DFT results

LDA run on HfSn2O6 in I4/mmm (remark: doubtful: it includes the strain energy of another functional's geometry) finished: ΔH_f = -2.46 eV atom⁻¹
SevenNet-0 (machine-learned potential) run on InGa4N5 in R3m finished: ΔH_f = -0.35 eV atom⁻¹
PBEsol run on TiP in Fm-3m, initial symmetry C2/m finished: ΔH_f = -1.19 eV atom⁻¹ [measured: TiP (hexagonal, P63/mmc): formation enthalpy -283 kJ/mol (298 K)]
SCAN run on InSbSeTe2 in Imm2 (remark: doubtful: it includes the strain energy of another functional's geometry) finished: ΔH_f = -0.15 eV atom⁻¹
PET-OMat-S (machine-learned potential) run on FeNiZnPb in P4mm finished: ΔH_f = 0.28 eV atom⁻¹
AM05 run on Cs2CuInBr6 in I4/mmm (remark: doubtful: it includes the strain energy of another functional's geometry) finished: ΔH_f = -1.14 eV atom⁻¹
LDA run on Ga4TeSeS2 in P3m1 finished: ΔH_f = -0.53 eV atom⁻¹
PBEsol run on Li2GeO3 in Cmc2_1 finished: ΔH_f = -2.05 eV atom⁻¹
PBEsol run on FeCoNi6 in R-3m finished: ΔH_f = 0.08 eV atom⁻¹
PBE run on Nb2Co3Ag in R-3m finished: ΔH_f = 0.17 eV atom⁻¹
PBEsol run on WMo3N4 in P3m1, ordering with P3m1 symmetry, 12% of pairs unlike (remark: doubtful: it includes the strain energy of another functional's geometry) finished: ΔH_f = -0.59 eV atom⁻¹
PBEsol run on V2S5 in Cmmm (remark: doubtful: it includes the strain energy of another functional's geometry) finished: ΔH_f = -0.46 eV atom⁻¹
PBEsol run on ZrTi2PdSi4 in Pm finished: ΔH_f = -0.68 eV atom⁻¹
SevenNet-0 (machine-learned potential) run on BaCaF2Cl2 in P4mm finished: ΔH_f = -3.21 eV atom⁻¹
PBE run on Li3CrGe2 in C2/c finished: ΔH_f = -0.08 eV atom⁻¹
PBE+D3(BJ) run on MgAl2SnO6 in P-3m1 finished: ΔH_f = -2.48 eV atom⁻¹
PBE run on In2SeS, 2D sheet finished: ΔH_f = -0.48 eV atom⁻¹
PBE run on CdZnSi2O6 in C2/c (remark: doubtful: it includes the strain energy of another functional's geometry) finished: ΔH_f = -2.08 eV atom⁻¹
r2SCAN run on TaWMoN3 in R3 finished: ΔH_f = -0.66 eV atom⁻¹
PBEsol run on Cd2Ge2N3Cl3 in R3 finished: ΔH_f = -0.25 eV atom⁻¹
r2SCAN+D3(BJ) run on LaCuTi2O6 in P4/mmm finished: ΔH_f = -2.94 eV atom⁻¹
r2SCAN run on RuIr3Ni2Si3 in P3m1 finished: ΔH_f = -0.19 eV atom⁻¹
r2SCAN run on MgAg in Cmcm finished: ΔH_f = -0.16 eV atom⁻¹ [measured: MgAg (Pm-3m): formation enthalpy -36.9 kJ/mol (273 K, tin solution calorimetry)]
rSCAN run on TaNbC2 in C2/m (remark: doubtful: it includes the strain energy of another functional's geometry) finished: ΔH_f = -0.73 eV atom⁻¹